How well do first-principles methods describe NH4Ti(C2O4)2·2H2O (P6422)?

### Volume
| source | value | notes |
|---|---|---|
| r2SCAN+U+rVV10 | 10.35 Å³/atom | calculated |
| measured | 10.47 Å³/atom | 298 K, diffraction |
| measured | 10.49 Å³/atom | 298 K, diffraction |
| measured | 10.45 Å³/atom | 130 K, diffraction |